When InAs (F-43m) is measured, the highest zone-centre phonon is 217 cm⁻¹ (at room temperature, by Raman scattering). With PBE, we obtain for zinc blende InAs (F4̄3m) (remark: without LO-TO splitting) a highest-frequency Γ mode without LO–TO splitting of 201 1/cm.